Simulation summary

Fe2CoNi (space group I-4m2) was studied in PBEsol, where its volume equals 10.8 Å3/atom. ordered Hg0.5Zn0.5S (space group P3m1, no. 156) was studied in LDA, where its formation energy equals -0.57 eV/atom. Cs2BiPb3 intermetallic (space group R-3m, no. 166) was studied in SevenNet-l3i5 (machine-learned potential), where its modulus of rigidity (Hill average) equals 7.42 GPa, its Hill-averaged Young's modulus equals 20.20 GPa, its c11 equals 32.91 GPa, its c12 equals 17.98 GPa, its c13 equals 19.69 GPa and its c33 equals 40.93 GPa. Within MACE-MPA-0 (machine-learned potential), magnesium cadmium zinc oxide (MgCd2Zn3O6) (space group Cm, no. 8) (+1.5% uniaxial strain along [001]) is found to have a volume of 13.8 Å3/atom. Within r²SCAN, Li5PS4Cl2 (space group Amm2, no. 38) (-1% biaxial strain in the (001) plane) is found to have a unit-cell parameter a of 7.093 Å, a unit cell dimension b of 10.27 Å, a c-axis length of 5.986 Å, a density of 2.018 g/cm3, an avg. NN distance rNN of 2.213 Å and a shortest center-to-vertex distance in the S coordination polyhedron of 2.048 Å. Within PBEsol, niobium vanadium nitride (Nb2VN3) (space group P-6m2, no. 187) (at 4 GPa) is found to have a density of states N(E) averaged over approximately EF ± 0.2 eV of 0.145 states/eV per atom. TiSiC2 (space group Cm, no. 8) (-1.6% biaxial strain in the (001) plane) was studied in PBE, where its longest center-to-vertex distance in the C coordination polyhedron equals 2.057 Å and its out-of-plane strain ε⊥ for the (001) orientation equals 1.243 %. An isolated sheet of cobalt fluoride (CoF2) was studied in PBEsol, where its ionization potential (IP) equals 5.87 eV. Within PBE, fluorite-type Al2Pt is found to have a density of states N(E) averaged over approximately EF ± 0.2 eV of 0.397 states/eV per atom, an average Fermi velocity of 9.954 10⁵ m/s, a modulus of rigidity (Hill average) of 38.43 GPa, a Hill-averaged Young's modulus of 104.9 GPa, a c11 of 170.8 GPa and a c12 of 107.9 GPa. magnesium tin zinc oxide (MgSnZn2O4) (space group C2/m, no. 12) (at 4 GPa) was studied in r²SCAN, where its unit-cell parameter a equals 10.05 Å, its unit cell dimension b equals 3.018 Å, its c-axis length equals 6.053 Å, its density equals 6.173 g/cm3, its avg. NN distance rNN equals 2.105 Å and its shortest center-to-vertex distance in the Mg coordination polyhedron equals 2.104 Å. Within PBE, CoAl intermetallic (space group R-3m, no. 166) (-0.5% biaxial strain in the (0001) plane) is found to have a unit-cell parameter a of 2.696 Å, a c-axis length of 24.55 Å, a density of 5.538 g/cm3, an avg. NN distance rNN of 2.470 Å, a shortest center-to-vertex distance in the Al coordination polyhedron of 2.502 Å and a longest center-to-vertex distance in the Al coordination polyhedron of 2.852 Å. As measured, unstrained CoAl (Pm-3m) has a density of 6.07 g/cm³ (pycnometric). hexagonal close-packed Mg (-2.4% biaxial strain in the (11-20) plane) was studied in MACE-MPA-0 (machine-learned potential), where its volume equals 22.2 Å3/atom. Measurements on unstrained Mg (P63/mmc) find a volume of 23.24 Å³/atom (diffraction). Within PBE+D3, indium aluminum phosphide (In5AlP6) (space group Cm, no. 8) (remark: doubtful: it includes the strain energy of another functional's geometry) is found to have a formation energy of -0.34 eV/atom. NiFe2 intermetallic (space group Fm-3m, no. 225) was studied in PET-OMat-S (machine-learned potential) (remark: without LO-TO splitting), where its ω_max(Γ) equals 259 cm^-1. Hf2VTiO8 (space group C222) was studied in PBEsol, where its calculated bandgap equals 0.00 eV. Within PBE, wurtzite ZnS (-2% biaxial strain in the (0001) plane) is found to have a total (electronic + ionic) dielectric constant of 8.9. Experiment gives unstrained ZnS (F-43m) a static permittivity of 8.9 (300 K, oscillator fit to infrared reflectivity). silver copper bromide (AgCuBr2) (space group P3m1, no. 156) (+0.5% biaxial strain in the (0001) plane) was studied in PBE, where its volume equals 27.1 Å3/atom. low quartz (SiO2) was studied in PBEsol, where its energy relative to the C2221 phase equals -24.30 meV atom⁻¹. Within MACE-MPA-0 (machine-learned potential), VOS (space group Cmmm) (at 8 GPa) is found to have a volume of 13.8 Å3/atom. GeSiCSn (space group Pmm2, no. 25) was studied in LDA (remark: doubtful: it includes the strain energy of another functional's geometry), where its formation energy equals 0.44 eV/atom. Within r2SCAN+rVV10, ordered BaZr0.5Ti0.5O3 (space group P4/mmm, no. 123) (+3% uniaxial strain along [001]) is found to have a strain-induced change in total energy of 9.900 meV atom⁻¹ and a σ (uniaxial, tension positive) of 7.401 GPa. Within r²SCAN, Cu3Au-type Pt3Mn is found to have a volume of 14.9 Å3/atom. In the lab, it shows a volume of 14.80 Å³/atom (diffraction). α-Zr (space group P6_3/mmc, no. 194) was studied in PBEsol, where its unit-cell parameter a equals 3.185 Å, its c-axis length equals 5.119 Å, its density equals 6.738 g/cm3, its avg. NN distance rNN equals 3.152 Å, its shortest center-to-vertex distance in the Zr coordination polyhedron equals 3.152 Å and its longest center-to-vertex distance in the Zr coordination polyhedron equals 3.185 Å. Experiment gives it a = 3.232, c = 5.147 Å and a density of 6520 kg/m³, or 6.52 g/cm³ (standard conditions). WHfSbP (space group Imm2, no. 44) (+2.4% biaxial strain in the (001) plane) was studied in PBE (remark: doubtful), where its average Fermi velocity equals 3.586 10⁵ m/s. YC2 (space group P6/mmm) was studied in PBEsol, where its c13 equals 167.2 GPa, its c33 equals 379.3 GPa, its c44 equals 195.5 GPa, its Poisson's ratio (Voigt–Reuss–Hill average) equals 0.261, its longitudinal wave velocity of the polycrystalline aggregate equals 7.640 km s⁻¹ and its shear sound speed (polycrystalline) equals 4.346 km s⁻¹. Within r2SCAN+rVV10, HgSiNSb (space group P3m1) is found to have a volume of 21.4 Å3/atom. HfLu intermetallic (space group P-6m2, no. 187) (on the lattice of HfZr) was studied in PBE, where its avg. NN distance rNN equals 3.161 Å and its average of the 12 shortest interatomic distances from the Lu site equals 3.189 Å. Within PBE, rock-salt SrTe (space group Fm-3m) (-1.6% biaxial strain in the (001) plane) is found to have a volume of 36.6 Å3/atom. PdNi2Sn intermetallic (space group Fm-3m, no. 225) was studied in PBEsol, where its volume equals 13.6 Å3/atom. calcium zirconium tantalum oxide (Ca2ZrTaO6) (space group P4/mmm, no. 123) was studied in PBEsol, where its density of states N(E) averaged over approximately EF ± 0.2 eV equals 0.214 states/eV per atom. Within PBE+D3(BJ), zirconium titanium tin sulfide (Zr2TiSnS8) (space group P2/m, no. 10) is found to have a shortest center-to-vertex distance in the Ti coordination polyhedron of 2.454 Å and a longest center-to-vertex distance in the Ti coordination polyhedron of 2.470 Å. Within LDA, ordered Sn0.25Ge0.25Si0.5O2 (space group Pmmm, no. 47) is found to have a formation energy of -2.50 eV/atom.